Calculated properties

## MgSiO3 (magnesium metasilicate) in C2/m, neutral Vac(O) defect (next to 1 Mg and 2 Si), 30-atom cell, μi = μi(pure element)
DFT (PBEsol) results
energy of formation: 6.6 eV

## SrCa2AsBr3 in P4/mmm
DFT (PBEsol) results
bulk modulus B: 36 GPa

## WMoSTeSe2 in Pm
PBE+D3(BJ) results
harmonic average of the effective mass of holes over crystal directions: 0.988 m_0
WMoSSe3–WMoSTe3 mixing energy (Pmn21 endmembers as reference): 1.165 meV atom⁻¹

## 3R-TaS2 in R3m, sheet, 2 layers
PBE+D3(BJ) results
WF: 6.0 eV
measured: TaS2 (P63/mmc): work function 5.6 eV

## Mn2Co3Ni3 in P-4m2, Cu(Ni) defect (next to 4 Co, 4 Mn and 4 Ni), dopant: Cu, 16.7%
r2SCAN meta-GGA results
density of electronic states g(E) within roughly 0.4 eV on either side of the Fermi level: 0.721 states/eV per atom
DOS spin polarization near EF: -51.28 %
net spin magnetization integrated over the cell: 28.2 μB
largest local spin magnetic moment μ_spin: 3.620 μB

## In5GaP6 in P3m1
HSE06@PBE results
calculated width of the largest electronic gap close to EF: 1.023 eV
calculated energy of the lowest unoccupied state relative to the highest occupied state: 1.023 eV

## In3AlGa2P5As in P1
DFT-LDA results
remark: doubtful: it includes the strain energy of another functional's geometry
In3Ga3P5As–In3Al3P5As mixing energy (Cm endmembers as reference): 0.938 meV atom⁻¹

## α-TiO in C2/m
SevenNet-0 (machine-learned potential) results
atomic volume: 11 Å^3/atom
measured: volume 10.80 Å³/atom (diffraction)

## zinc-blende boron monophosphide
DFT (PBE) results
atomic volume: 12 Å^3/atom
measured: volume 11.77 Å³/atom (diffraction)

## Ga3AlP2As2 in P1, Pb(Al) defect, 1 of 4 replaced
r2SCAN meta-GGA results
net spin magnetization integrated over the cell: 1 μB
largest local spin magnetic moment μ_spin: 0.108 μB

## ZnInAlS4 in I-4, Ge substituting for In, 1 in 5
DFT-LDA results
remark: doubtful
net spin magnetization integrated over the cell: 0.950 μB

## HfSn3Ge2Si2O16 in C2
mBJ results
electron band mass: 0.37 m_0